DFT results

- Li4SrSe2I2 (P4/mmm): HSE06@PBE calculated smallest direct gap 3.093 eV
- B₃NPAs (P3m1): HSE03 calculated smallest direct gap 0.967 eV
- Ga₈As₇P (P3m1), -2.4% biaxial strain in the (0001) plane: LDA calculated smallest direct gap 0.699 eV
- α-caesium chloride, +1% biaxial strain in the (001) plane: PBE0 calculated smallest direct gap 6.972 eV [expt.: unstrained CsCl (CsCl type, Pm-3m): band gap 8.3 eV (mostly low-temperature values)]
- GeSi₃O₈ (C2), -0.8% uniaxial strain along [100]: LDA calculated smallest direct gap 4.482 eV
- BiAlSe₃ (R3c): PBE0 calculated smallest direct gap 2.374 eV
- MgHgSe₂ (P3m1): HSE06 calculated smallest direct gap 1.188 eV
- TiSn₃S₄Se₄ (C2/m), +1% biaxial strain in the (010) plane: revTPSS (remark: doubtful: the gap is so narrow that the bands may be crossed or inverted) calculated smallest direct gap 0.152 eV
- SrPbTi2O6 (P4/mmm): PBEsol calculated smallest direct gap 2.022 eV
- dilithium oxide (Fm3̄m): GW (G0W0@PBE) calculated smallest direct gap 7.845 eV
- Li₂TaNbO₆ (P4/m): HSE06@PBE calculated smallest direct gap 4.228 eV
- Li7SbO6 (R3): r²SCAN calculated smallest direct gap 4.487 eV
- Sc₂InGaAl₂N₆ (C2): PBE calculated smallest direct gap 2.070 eV
- β-sodium tetrathioantimonate: HSE06@PBE calculated smallest direct gap 2.990 eV
- K3BiO3 (P213): HSE06+D3(BJ) calculated smallest direct gap 4.518 eV
- AgAlS2 (P3m1), +1% uniaxial strain along [1-100]: PBEsol calculated smallest direct gap 1.897 eV [expt.: unstrained AgAlS2 (chalcopyrite, I-42d): band gap 3.13 eV]
- wurtzite CdTe (P63mc): BLYP calculated smallest direct gap 0.337 eV [expt.: CdTe (P63mc): band gap 1.47 eV (film, UV-Vis absorption)]
- CaPbW2O8 (I-4), at 15 GPa: PBEsol calculated smallest direct gap 2.201 eV
- CoGa2O4 (Fd-3m): PBEsol calculated smallest direct gap 0.661 eV
- Si₂GeO₆ (C222), +2.25% biaxial strain in the (001) plane: HSE06@PBE calculated smallest direct gap 6.591 eV
- HfSn2SSe5, sheet, +1.5% biaxial strain in its plane: r²SCAN calculated smallest direct gap 1.269 eV
- titanium orthosilicate (I4̄), on the lattice of GeSiO4: PBE calculated smallest direct gap 4.539 eV
- cubic strontium titanium oxide (Pm3̄m), +2% biaxial strain in the (001) plane: HSE06 calculated smallest direct gap 3.589 eV [expt.: unstrained SrTiO3 (Pm-3m): smallest direct gap 3.85 eV (spectroscopic ellipsometry at room temperature)]
- BaHgSe₂ (R3̄m): WC calculated smallest direct gap 2.341 eV [expt.: BaHgSe2 (Pmc21): band gap 1.56 eV (optical diffuse reflectance spectroscopy)]
- Cd₂ZnTe₃ (Cmc2₁), +1% biaxial strain in the (010) plane: PBE0@PBE calculated smallest direct gap 2.206 eV
- Mg₄SeTe₃ (P4̄m2): revPBE calculated smallest direct gap 2.364 eV
- CuGaI4 (I-4), +0.75% biaxial strain in the (001) plane: HSEsol calculated smallest direct gap 2.884 eV
- Al₂PAs (P4̄m2), on the lattice of Ga2PAs: B3PW91 calculated smallest direct gap 2.726 eV
- Cd₃SSeTe (Imm2), +2% biaxial strain in the (001) plane: PBE calculated smallest direct gap 0.490 eV
- PbZnSeTe (P3m1): WC calculated smallest direct gap 0.940 eV
- Rb₃TaO₈ (I4̄2m): LDA calculated smallest direct gap 3.579 eV
- In4Al3P3As4 (R3m), +0.5% biaxial strain in the (0001) plane: r²SCAN calculated smallest direct gap 0.977 eV